Simulation summary

We ran r2SCAN on orthorhombic Cu2ZnSiSe2Te2 [Fmm2, no. 42] and found that its harmonic mean of the directional hole effective masses is 0.237 m_0.

When TaVMoRu [P4mm] is calculated with HSE06, the DOS near EF (about ±0.2 eV) is 0.245 states/eV per atom and the average Fermi velocity is 4.680 10⁵ m/s.

We ran HSE06 on orthorhombic molybdenum(VI) sulfide [Imma, no. 74] (-1% (001) biaxial strain) and found that its DOS near EF (about ±0.2 eV) is 0.558 states/eV per atom, its elastic strain energy is 2.324 meV/atom and its direction-averaged in-plane stress σip (positive for tension) is -1.839 GPa.

We ran vdW-DF2 on tetragonal Sc4HfTaCo6 [I4/mmm, no. 139] and found that its net spin moment is 0.25 μB/atom.

We ran PBEsol on tetragonal zinc orthosilicate [I-42m, no. 121] (P = 3 GPa) and found that its volume is 12.0 A^3/atom. As measured, Zn2SiO4 (R-3) at ambient pressure has a volume of 12.52 Å³/atom (diffraction).

When trigonal TlCdInI6 [P312, no. 149] is calculated with r2SCAN, the heat of formation is -0.83 eV/atom.

When cubic Ti6PdAu [Pm-3, no. 200] is calculated with PBEsol, the incompressibility is 152 GPa.

We ran PBE0 on cubic manganese hexafluorozirconate and found that its lowest zone-centre optic mode frequency (negative when imaginary) is 28.41 cm⁻¹.

We ran PBEsol+DMFT on tetragonal V2B [I4/mcm, no. 140] and found that its calculated band-gap energy is 0.00 eV.

We ran r2SCAN+SOC on tetragonal BaPdInAl2 [I4mm, no. 107] and found that its heat of formation is -0.55 eV/atom.

We ran HSE06 on rhombohedral lead metastannate [R-3, no. 148] (remark: doubtful: it relaxed to a cell whose proportions differ from the given one's by over 8%) and found that its calculated minimum vertical band gap is 4.507 eV. Experiment gives PbSnO3 (Fd-3m) a band gap of 2.8 eV (powder, UV-vis diffuse reflectance).

We ran LAK on YScAlN3 [P3m1] (+1% uniaxial strain along [0001]) and found that its electron effective mass is 0.34 m_0.

When cubic Rh2ZnAl [Fm-3m, no. 225] (+1% strain applied along the [001] axis) is calculated with HSE06, the DOS near EF (about ±0.2 eV) is 0.218 states/eV per atom, the average Fermi velocity is 10.06 10⁵ m/s, the elastic strain energy is 0.962 meV/atom and the uniaxial stress (tension positive) is 2.316 GPa.

When trigonal ordered Cs0.5Na0.5CdAs [P-3m1, no. 164] is calculated with PET-OMat-S+D3(BJ) (machine-learned potential) (remark: doubtful: it relaxed to a cell whose proportions differ from the given one's by over 8%), the heat of formation is -0.35 eV/atom.

When rhombohedral FrLuSe2 [R-3m, no. 166] (-0.8% (10-10) biaxial strain) is calculated with PET-MAD-S 1.6 (machine-learned potential), the elastic strain energy is 0.918 meV/atom and the direction-averaged in-plane stress σip (positive for tension) is -0.587 GPa.

We ran r2SCAN on tetragonal ordered Pt2Ge0.5Si0.5 [P4/mmm, no. 123] and found that its DOS near EF (about ±0.2 eV) is 0.265 states/eV per atom, its modulus of rigidity (Hill average) is 65.30 GPa, its Young's modulus E in the Hill approximation is 177.4 GPa, its elastic stiffness constant C11 is 291.9 GPa, its elastic stiffness constant C12 is 212.7 GPa and its elastic stiffness constant C13 is 162.6 GPa.

We ran r2SCAN on trigonal LiLaSe2 [P-3m1, no. 164] and found that its harmonic mean of the directional hole effective masses is 0.633 m_0.

When rhombohedral ordered Rb0.5Cs0.5Br [R-3m, no. 166] is calculated with r2SCAN (remark: without LO-TO splitting), the highest optical phonon frequency at Γ is 85 cm⁻¹.

When hexagonal molybdic anhydride [P63, no. 173] (+1.2% (10-10) biaxial strain) is calculated with PBEsol, the elastic strain energy is 1.952 meV/atom and the direction-averaged in-plane stress σip (positive for tension) is 2.108 GPa.

When orthorhombic Mg2LaZn2 [Fmmm, no. 69] is calculated with r2SCAN-L, the volume is 22.6 A^3/atom.

When orthorhombic Sc4PdAu3Ag4 [Imm2, no. 44] is calculated with SevenNet-l3i5 (machine-learned potential), the incompressibility is 102 GPa.

When HgZn2In2O6 [R3m] is calculated with r2SCAN (remark: doubtful: the gap is so narrow that the bands may be inverted), the electron effective mass is 0.13 m_0.

When trigonal InGa5P3Sb3 [P3m1, no. 156] is calculated with PBEsol, the lowest zone-centre optic mode frequency (negative when imaginary) is 24.70 cm⁻¹.

When orthorhombic SiSSe [Ima2, no. 46] (P = 2 GPa) is calculated with r2SCAN+D3(BJ) (remark: without LO-TO splitting), the highest optical phonon frequency at Γ is 595 cm⁻¹.